DFT results

formula & space group & case & theory & result & measured \\
\hline
CsSCN & Pnma & - & hybrid DFT (HSE06) & theoretical direct gap E_g^dir 5.45 eV & - \\
AlSi4C4N & I-4, no. 82 & - & r²SCANh & theoretical energy band gap 2.60 eV & - \\
RuP3 & P-1, no. 2 & - & DFT (r2SCAN) & atomic volume 15.3 Å^3/atom & - \\
CsMnSb & P6_3/mmc, no. 194 & - & r²SCAN+rVV10 & maximum magnetic moment on an individual atom 4.34 μ_B; μ_0M_s 0.00 T; energetic preference for ferromagnetism over the lowest-lying alternative ordering -39 meV per magnetic atom & CsMnSb (P4/nmm): ordered moment = 4.31 μB (powder, for Mn, 10 K, neutron diffraction) \\
ordered Cs0.5Rb0.5H & R-3m, no. 166 & - & evGW0 from r²SCAN & minimum direct band gap (evGW0) 5.33 eV & - \\
BaY2NiO5 & Immm, no. 71 & - & DFT (PBE) & volumetric mass density 6.04 g/cm³; energy above the convex hull of competing phases 92 meV atom⁻¹; E_coh per atom 6.10 eV per atom & - \\
Sc3TlC & Pm-3m, no. 221 & - & DFT (PBE) & volumetric mass density 6.18 g/cm³; energy above the convex hull of competing phases -199 meV atom⁻¹; E_coh per atom 5.08 eV per atom; D(E_F) 0.08 per eV per atom & - \\
LiCu2O3 & C2/m, no. 12 & - & DFT (r2SCAN) & net magnetic moment μ 0.09 μ_B/atom & - \\
LiNi2F6 & C2 & - & r²SCAN+U & maximum magnetic moment on an individual atom 1.74 μ_B; μ_0M_s 0.00 T; energetic preference for ferromagnetism over the lowest-lying alternative ordering -1.1 meV per magnetic atom & - \\
lithium fluorosulfate (LiSO3F) & P1, no. 1 & - & hybrid DFT (HSE06) & theoretical direct gap E_g^dir 7.66 eV & - \\
calcium dihydride (CaH2) & Cmce, no. 64 & - & DFT (PBE) & E_f -0.46 eV per atom & CaH2 (Pnma): formation enthalpy = -186.2 kJ/mol (298 K) \\
CdNiTeO6 & P-31c & element: Li & r²SCAN+U & theoretical E_g (Li-filled) 0.69 eV & - \\
Ca3Ti2Ir2O12 & P1, no. 1 & - & r²SCAN+rVV10 & atomic volume 11.5 Å^3/atom & - \\
Mg2In6Bi & P-31m, no. 162 & - & DFT (PBE) & E_f -0.02 eV per atom & - \\
rock-salt NbC & Fm-3m & - & DFT (r2SCAN) & elastic shear modulus 215 GPa; Young's modulus of elasticity 524 GPa & shear modulus = 200 GPa (cubic, 293 K), Young's modulus = 488 GPa (room-temperature experiment of Brown et al. 1966) \\
ordered GeTe0.25Se0.75 & R-3m, no. 166 & - & r²SCAN+rVV10 & net magnetic moment μ 0.00 μ_B/atom & - \\
half-Heusler GdPtBi & - & - & r²SCAN+rVV10 & E_f -1.11 eV per atom & - \\
Sr2Br3 & R3 & - & HSEsol & atomic volume 37.0 Å^3/atom & - \\
NaBiSeS & Cc, no. 9 & - & HSE06+D3 & theoretical energy band gap 1.16 eV & - \\
V2SbO6 & P4_2/mnm, no. 136 & - & r²SCAN+U & atomic volume 10.6 Å^3/atom & - \\
CuCo2S3 & Cc & - & DFT (r2SCAN) & volumetric mass density 4.32 g/cm³; energy above the convex hull of competing phases 86 meV atom⁻¹; E_coh per atom 4.09 eV per atom; D(E_F) 0.59 per eV per atom & - \\
CaSn2F6 & P-1, no. 2 & - & r²SCAN+rVV10 & atomic volume 16.0 Å^3/atom & volume = 16.73 Å³/atom (diffraction) \\
lithium metagermanate (Li2GeO3) & Cmc2_1, no. 36 & - & PBE0 & theoretical direct gap E_g^dir 6.51 eV; volumetric mass density 3.51 g/cm³; energy above the convex hull of competing phases -37 meV atom⁻¹ & optical gap = 6.0 eV, density = 3.53 g/cm³ (orthorhombic) \\
BaMn2PuO6 & P4/mmm, no. 123 & - & r²SCAN+U & maximum magnetic moment on an individual atom 4.33 μ_B; μ_0M_s 1.18 T; absolute value of the spin polarization at E_F 100 % & - \\